At the DFT-PBEsol level, monoclinic Mg5S3Se2 (Cm, #8) shows an energy of formation of -1.33 eV per atom.
At the DFT-PBEsol level, trigonal RbAlGeBr6 (P312, #149) shows an energy of formation of -1.22 eV per atom.
According to hybrid DFT (HSE06), cubic MgIrAgIn (F-43m, #216) has an energy of formation of -0.24 eV per atom.
According to DFT (r2SCAN), tetragonal Ti4AlAg3 (I4/mmm, #139) has a volume of 16.6 Å³ per atom.
At the DFT-PBEsol level, cubic TiRuRhIn (F-43m, #216) shows a bulk modulus of 210 GPa.
According to rVV10, cinnabar-type mercuric oxide (+1.6% uniaxial strain along [0001]) (remark: without LO-TO splitting) has a top optical phonon of 531 cm⁻¹.
At the HISS level, orthorhombic In4BPAs4 (Imm2, #44) (remark: doubtful) shows a calculated band gap of 0.59 eV.
At the DFT (r2SCAN) level, Mg3Pd2In (P4/mmm) shows a density of states within about 0.2 eV of the Fermi level of 0.327 states/eV per atom, a Drude plasma energy (mean over directions) of 6.986 eV, a Drude plasma energy (in the basal plane) of 6.828 eV, a Drude plasma energy (along c) of 7.291 eV, a resistivity times mean free path, ρλ (mean over directions) of 10.84 10⁻¹⁶ Ω m² and a resistivity times mean free path, ρλ (in the basal plane) of 11.04 10⁻¹⁶ Ω m².
According to DFT (r2SCAN), Cd4ZnS5 (I-4m2) has a volume of 24.1 Å³ per atom.
At the Stillinger-Weber (force field) level, monoclinic HgZn2SSe2 (Cm, #8) (remark: without LO-TO splitting) shows a top optical phonon of 431 cm⁻¹.
At the vdW-DF3-opt1 level, trigonal MgHg2Zn3Te6 (P3m1, #156) (-1.2% uniaxial strain along [0001]) shows a volume of 31.2 Å³ per atom.
At the hybrid DFT (HSE06) level, Sc3HfCu2 (P4/mmm) shows an energy of formation of -0.16 eV per atom.
At the DFT (r2SCAN) level, rhombohedral In3Ga2P4Sb (R3m, #160) (+0.8% biaxial strain in the (0001) plane) shows a lowest optical phonon at the zone centre (negative if imaginary) of 30.61 cm⁻¹.
According to WC, tetragonal LaSc2In3 (P4/mmm, #123) has a density of states within about 0.2 eV of the Fermi level of 0.638 states/eV per atom.
According to HSEsol, tetragonal NbPt2 (I4/mmm, #139) has a bulk modulus of 281 GPa.
According to sX-LDA, In2AlGaSe4 (P1) (-1.6% biaxial strain in the (001) plane) has a calculated band gap of 0.28 eV.
At the hybrid DFT (HSE06) level, tetragonal In2Al2PSb3 (P-4m2, #115) shows a bulk modulus of 55 GPa.
At the DFT (r2SCAN) level, stannite-type CZTS (+2.25% uniaxial strain along [100], other dimensions held) shows a calculated smallest direct gap of 0.239 eV.
At the DFT-PBEsol level, tetragonal ScRhCu2 (P4/mmm, #123) shows a lowest optical phonon at the zone centre (negative if imaginary) of 159.3 cm⁻¹, a resistivity from phonons at 300 K (in the basal plane) of 9.781 μΩ cm, a resistivity from phonons at 300 K (along c) of 13.02 μΩ cm and an electrons' mean free path at 300 K of 30.22 nm.
At the DFT (LDA) level, trigonal Bi2STeCl2 (P3m1, #156) (+2% uniaxial strain along [0001], other dimensions held) (remark: without LO-TO splitting) shows a top optical phonon of 253 cm⁻¹.
According to DFT-PBEsol, rhombohedral NaSc2BiO6 (R3, #146) (at 8 GPa) has a calculated band gap of 1.95 eV.
At the MACE-MPA-0 (machine-learned potential) level, monoclinic Zr3HfSi4 (Pm, #6) shows a lowest optical phonon at the zone centre (negative if imaginary) of 103.5 cm⁻¹.
According to MACE-MPA-0 (machine-learned potential), tetragonal LaYInGa (P4mm, #99) has a shear modulus (Hill average) of 19.13 GPa, a Young's modulus (Hill average) of 51.33 GPa, an elastic constant C11 of 65.94 GPa, an elastic constant C12 of 45.01 GPa, an elastic constant C13 of 50.08 GPa and an elastic constant C33 of 65.12 GPa.
According to DFT (r2SCAN), tetragonal CdHgZn2Se4 (P-42m, #111) has a lowest optical phonon at the zone centre (negative if imaginary) of 31.74 cm⁻¹.
At the DFT-PBEsol level, rhombohedral Pb2MgSnTe4 (R-3m, #166) shows a volume of 31.0 Å³ per atom.
According to DFT (r2SCAN), orthorhombic HfO2 (hafnium oxide) (Pmn21, #31) has a calculated band gap of 4.34 eV. When HfO2 (phase not stated) is measured, the band gap is 5.9 eV.
At the DFT-PBEsol level, tetragonal Bi2O2Se (bismuth oxyselenide) (I4/mmm, #139) (+3% biaxial strain in the (100) plane) shows a volume of 18.9 Å³ per atom. In the lab, unstrained Bi2O2Se (I4/mmm) shows a volume of 18.49 Å³/atom (diffraction).
At the DFT (LDA) level, rhombohedral MgTe (magnesium telluride) (R-3m, #166) (-0.5% biaxial strain in the (0001) plane) shows a volume of 30.9 Å³ per atom. In experiments on unstrained MgTe (P63mc), the volume is 33.00 Å³/atom (diffraction).
According to DFT-PBEsol, triclinic Cu4Zn2SiGeSe5S3 (P1, #1) has a mean electron mass of 0.10 electron masses.
At the hybrid DFT (HSE06) level, trigonal SrCa2P2 (P-3m1, #164) shows a lattice constant a of 4.699 Å, a lattice constant c of 7.491 Å, a density of 2.663 g/cm³, a mean distance to the nearest neighbour of 2.920 Å and a mean distance from Sr to its 6 nearest neighbours of 3.276 Å.
According to HISS+SOC, monoclinic Cs2RbAuC4N4 (Cc, #9) has a mean electron mass of 1.33 electron masses.
According to hybrid DFT (HSE06), monoclinic Si3GeC6 (Cm, #8) has a calculated smallest direct gap of 1.982 eV.